DFT results

Task: estimate the rVV10 result for ordered MoS<sub>0.25</sub>Te<sub>1.75</sub> [P3m1] ([0001] axis strained uniaxially by -1%).
Answer: calculated VBM–CBM gap 0.00 eV

Task: estimate the mBEEF result for ZnO [I4/m].
Answer: cell volume per atom 14.3 Å3/atom
Measurements on ZnO (P63mc) find a volume of 11.90 Å³/atom (298 K, diffraction).